Simulation summary

PbTiO2Te [I4mm] by GGA-PBEsol => density of states within about 0.2 eV of the Fermi level 0.277 states/eV per atom
PbBr2, sheet by GGA-PBE => calculated smallest direct gap 3.205 eV
TiSn2S4Se2 [P3m1] by r2SCAN+D3(BJ) => mean electron effective mass 0.88 electron masses
zirconium(IV) oxide (ZrO2) [P42/nmc], under uniaxial strain of +1.6% in the [100] direction by rSCAN => calculated band gap 4.57 eV [lab value: unstrained ZrO2 (tetragonal, P42/nmc): band gap = 5.8 eV]
SnGe2SiS5 [Cm] by GGA-PBE => formation energy -0.27 eV per atom
Sr2Cu3InO7 [Pmmm], at 4 GPa by PBEsol+D3(BJ)+U => density of states within about 0.4 eV of the Fermi level 0.250 states/eV per atom
wurtzite HgTe [P63mc], on the lattice of CdTe by GGA-PBE => mean distance to the nearest neighbour 2.865 Å, mean distance from the Hg site to its 4 nearest neighbours 2.867 Å
ordered Ge1.5Si1.5N4 [P-6] by GGA-PBEsol (remark: doubtful) => hole mass (harmonic mean over directions) 4.785 m_e
monoclinic gadolinium sesquioxide [C2/m], under biaxial strain of -1.2% in the (001) plane by GGA-PBEsol => lattice constant a 13.83 Å, lattice constant b 3.500 Å, lattice constant c 8.747 Å, density 8.645 g/cm³, mean distance to the nearest neighbour 2.251 Å, shortest distance from Gd to its first shell of neighbours 2.200 Å [lab value: Gd2O3 (C2/m): a = 14.06, b = 3.572, c = 8.75 Å (powder X-ray diffraction, on the paper's own axes); unstrained Gd2O3 (monoclinic, C2/m): density = 8.298 g/cm³]
ordered AlP0.25As0.75 [Amm2] by GFN1-xTB (tight binding) => energy relative to the Cm order with 42% unlike pairs 0.345 meV/atom
ordered In0.5Ga0.25Al0.25N [P3m1] by GGA-PBE => mean electron effective mass 0.09 electron masses
PbTiO2Se [P4mm] by GGA-PBEsol => lowest optical phonon at the zone centre (negative if imaginary) 99.15 cm⁻¹